First-principles data

Compound & Symmetry & Case & measured & Functional & Volume [Å³/atom] \\
\hline
B2 LuAu & Pm-3m & - & volume 21.35 Å³/atom (diffraction) & DFT (PBE) & 21.9 \\
Si8CGe7 & Amm2 & +2% uniaxial strain along [100] & - & r2SCAN meta-GGA & 19.9 \\
rhombohedral PbSn & R-3m & initial structure: R3m & - & r2SCAN meta-GGA & 31.0 \\
monoclinic Co3NiSi8 & C2/m & under uniaxial strain of -1.2% in the [001] direction & - & PET-MAD-S 1.6 (machine-learned potential) & 12.5 \\
perovskite GdO3Sc & - & biaxially strained by -1% in the (001) plane & unstrained GdO3Sc (Pnma): volume 12.47 Å³/atom (diffraction) & DFT (PBE) & 12.6 \\
rock-salt LaS & - & - & volume 24.24 Å³/atom (diffraction) & DFT-LDA & 24.2 \\
rhombohedral Ca3O8PSb & R3m & - & - & DFT (PBEsol) & 12.9 \\
TiZrSe4 & P-3m1 & - & TiZrSe4 (P2/m): volume 23.13 Å³/atom (diffraction) & DFT-LDA & 21.4 \\
monoclinic GaO7VY2 & Cm & under uniaxial strain of -1.5% in the [010] direction & - & SevenNet-l3i5 (machine-learned potential) & 14.9 \\
cubic ordered ZnSe0.25S0.75 & P-43m & - & - & SCAN & 20.1 \\
trigonal C5GeSi5Sn & P3m1 & biaxially strained by -1% in the (0001) plane & - & GFN1-xTB (tight binding) & 12.9 \\
orthorhombic ordered Hf0.5Ti0.5Si & Pmmm & - & - & DFT-LDA & 15.2 \\
A15 GaNb3 & Pm-3n & - & volume 17.21 Å³/atom (diffraction) & DFT (PBE) & 17.4 \\
GeSSe & Cc & -1% uniaxial strain along [001] & - & DFT (PBEsol) & 25.3 \\
tetragonal CdP4STi4 & I4/mmm & under 8 GPa & - & DFT (PBEsol) & 17.0 \\
monoclinic Al4W & Cm & under uniaxial strain of -0.5% in the [001] direction & - & PET-OMAD-S (machine-learned potential) & 15.8 \\
orthorhombic ordered GaP0.75As0.25 & Amm2 & under 1.5 GPa & - & GFN1-xTB (tight binding) & 22.3 \\
rutile F2Ni & - & biaxially strained by +1.6% in the (001) plane & unstrained F2Ni (P42/mnm): volume 11.11 Å³/atom (diffraction) & r2SCAN meta-GGA & 11.2 \\
Mg2GeSiN4 & I-4 & at 5 GPa & - & DFT (PBEsol) & 10.9 \\
hexagonal CHf & P6_3mc & - & - & MS2 & 14.2 \\
rhombohedral NiSi4Zr & R-3m & - & - & PET-OMat-S (machine-learned potential) & 15.9 \\
cubic MnMoO6Sr2 & Fm-3m & under 4.5 GPa & MnMoO6Sr2 (P21/c) at ambient pressure: volume 12.81 Å³/atom (diffraction) & PET-OMat-S (machine-learned potential) & 12.8 \\
trigonal PtS2 & P-3m1 & under uniaxial strain of -1.5% in the [11-20] direction & unstrained PtS2 (P-3m1): volume 18.26 Å³/atom (diffraction) & PBE+D3(BJ) & 17.2 \\
rhombohedral F3Mn3O4P & R3 & - & - & PBE+U & 18.3 \\
monoclinic AlB3N3P & Cm & under uniaxial strain of -0.5% in the [001] direction & - & PET-OMat-S (machine-learned potential) & 8.7 \\
CuPt-ordered InAs0.5Sb0.5 & R3m & biaxially strained by -0.5% in the (10-10) plane & - & DFT (PBEsol) & 31.2 \\
HfNi3Si3Ge & Pm & - & - & PET-OMat-S (machine-learned potential) & 13.8 \\
body-centered cubic Ni & - & under 4.5 GPa & Ni (Fm-3m) at ambient pressure: volume 10.94 Å³/atom (293 K, diffraction) & WC & 10.3 \\
Pb4SiGe5 & Imm2 & - & - & DFT (PBE) & 30.9 \\
trigonal Ge2Sc2Te5 & P-3m1 & under uniaxial strain of +1.5% in the [0001] direction & - & DFT-LDA & 26.8 \\
monoclinic ordered Sn1.5Ge0.5SiN4 & Pm & biaxially strained by +1% in the (001) plane & - & DFT (PBE) & 14.2 \\
Ti3Sn & Pm-3m & - & - & MS2 & 17.7 \\